formula & space group & method & V/N [Å³ per atom] & experiment \\
\hline
Sc$_{2}$I$_{2}$Cl & C2/m & r2SCAN+rVV10 & 31.3 & - \\
CuFeIO$_{6}$ & Pc & r²SCAN & 10.8 & - \\
BiMn2GaS6 & P21/m & r²SCAN & 21.6 & - \\
Rh$_{3}$Te$_{2}$ & P2$_{1}$/m & r²SCAN & 20.1 & Rh3Te2 (Cmcm): volume = 17.70 Å³/atom (diffraction) \\
Y$_{2}$Au$_{4}$Zn$_{5}$ & Fmmm & r²SCAN & 18.8 & - \\
HfPdIn & P$\bar{6}$2m & r²SCAN & 19.1 & - \\
FeSc(AsO$_{4}$)$_{2}$ & I$\bar{4}$m2 & r2SCAN+U & 11.2 & - \\
Pa$_{2}$VO$_{6}$ & Pnnm & r²SCAN & 15.0 & - \\